Simulation summary

## lanthanum lutetium oxide (LaLuO₃) (No. 11), (001)-plane biaxial strain: +2%, cell clamped out of plane
DFT-PBEsol results
calculated band gap: 4.0 eV
measured: LaLuO3 (Pnma): optical gap = 5.6 eV (at an unstated temperature, on a single crystal)

## MgZnO₂ (No. 8)
HSE06@PBE results
calculated band gap: 3.6 eV
measured: MgZnO2 (alloy, P63mc): band gap = 4.5 eV (film)

## lithium antimonide (Li₃Sb) (No. 225)
WC+SOC results
calculated band gap: 0.5 eV
measured: band gap = 1.25 eV (β)

## Sn₂Bi₂SeTe₄ (No. 8)
DFT-PBE results
remark: doubtful: so small a gap may close between the k-points
calculated band gap: 0.1 eV

## HfPtS₂Se₂ (No. 10)
DFT-PBEsol results
calculated band gap: 0.4 eV

## indium monoselenide (InSe), nanosheet, biaxial strain ε_∥ = +0.75%
DFT (LDA) results
calculated band gap: 1.1 eV

## 3C-gallium phosphide, +1.2% isotropic strain within the (001) plane
GW (G₀W₀@PBE) results
calculated band gap: 2.0 eV
measured: unstrained GaP (F-43m): band gap = 2.35 eV

## VZr₃S₂Se₆ (No. 6)
PBE+D3(BJ) results
calculated band gap: 0.0 eV